{"formula": "ZrGeO4", "sg": "Cmmm", "experimental value": "ZrGeO4 (I41/a): volume = 10.41 Å³/atom (diffraction)", "xc": "r2SCAN", "volume [Å³/atom]": 11.1}
{"formula": "AlGe2As", "sg": "Pmm2", "xc": "r2SCAN", "net magnetic moment [μB/atom]": 0.00}